When ZrSnSe4 (C2/m) (+2% uniaxial strain along [001]) is calculated with LDA, the density of states within about 0.2 eV of the Fermi level is 0.303 states/eV per atom, the energy relative to the unstrained cell is 2.095 meV/atom and the uniaxial stress, positive in tension is 1.301 GPa. When CdPbSTe (R3m) is calculated with r²SCAN, the volume is 27 Å³/atom. We ran HSE06@PBE on ZnK6Te4 (P6_3mc) ((0001)-plane biaxial strain: +1%) and found that its calculated band gap is 2.2 eV. When MnPb2O4 (Fmmm) is calculated with PBE (remark: doubtful: it includes the strain energy of another functional's geometry), the formation energy is -1.3 eV/atom. When ordered W0.25Mo0.75 (P4/mmm) is calculated with PW91, the density of states within about 0.2 eV of the Fermi level is 0.579 states/eV per atom. We ran PBEsol on FeO (R-3m) and found that its volume is 9 Å³/atom. When it is measured, the volume is 10.05 Å³/atom (10 K, diffraction). We ran MACE-MPA-0 (machine-learned potential) on TaTiSi2 (R-3m) ((0001)-plane biaxial strain: +2%) and found that its energy relative to the unstrained cell is 6.393 meV/atom and its mean in-plane stress, positive in tension is 3.074 GPa. We ran PBE on ordered Cd0.5Mg0.25Zn0.25Te (Aem2) and found that its density is 5.035 g/cm³, its mean distance to the nearest neighbour is 2.761 Å, its lattice constant a is 9.166 Å, its lattice constant b is 9.140 Å and its lattice constant c is 12.99 Å. We ran PBE on ordered Sn0.5Ge0.5O2 (P-42_1m) (remark: without LO-TO splitting) and found that its highest zone-center phonon is 752 cm-1. We ran PBE on Fe16Nb6Si7 (Fm-3m) and found that its formation energy is -0.4 eV/atom. When GaAlSe3 (C2/m) is calculated with MACE-MPA-0+D3(BJ) (machine-learned potential), the bulk modulus is 62 GPa. When β-Mo2ZrO8 ((010)-plane biaxial strain: -1.5%) is calculated with PBE, the hole mass (harmonic mean over directions) is 1.891 m_e, the energy relative to the unstrained cell is 3.110 meV/atom and the mean in-plane stress, positive in tension is -2.319 GPa.